1. titanium vanadium carbide (Ti2V2C3) in C2/m, no. 12: r2SCAN meta-GGA volume per atom 10.8 Å3/atom
2. titanium cobalt iridium arsenide (Ti2CoIrAs2) in P-4m2, no. 115: SevenNet-l3i5+D3(BJ) (machine-learned potential) G_Hill 43.73 GPa, polycrystalline Young's modulus (Hill) 118.8 GPa, mixing energy relative to TiIrAs and TiCoAs in the F-43m structure 0.303 meV per atom, Voigt-Reuss-Hill Poisson ratio ν_VRH 0.359, speed of sound (longitudinal, polycrystalline) 4.801 km/s, polycrystalline transverse sound velocity 2.252 km/s
3. MgHgZn6S4Te4 in Pm, no. 6: r²SCAN0 (remark: doubtful) computed bandgap 1.50 eV
4. Rh3Sn4 in R-3m, (10-11) surface, 10.5 Å film: SOGGA average DOS within approximately ±0.2 eV of the Fermi level 0.567 states/eV per atom
5. W-Mo compound W5Mo4 in C2/m, no. 12, (100)-oriented surface, film thickness 14.1 Å: DFT (PBEsol) E_surf 4.10 J m-2
6. ZrTi2V2N5 in I4/mmm, (001) surface, 10.6 Å film: HSE06 hybrid DFT average DOS within approximately ±0.2 eV of the Fermi level 0.539 states/eV per atom
7. cubic double perovskite Ba2ScTaO6: HSE06 hybrid DFT cell parameter a 8.227 Å, density ρ 7.115 g/cm^3, mean nearest-neighbor separation 2.190 Å, average distance d_avg from Ba to the 12 nearest atoms 2.909 Å; vs experiment: a = 8.226 Å (powder, synchrotron X-ray diffraction)
8. Cu2CoBr4 in I-42m, (101) surface, 9.9 Å film: DFT (PBEsol) maximum atom-resolved spin moment 2.237 Bohr magnetons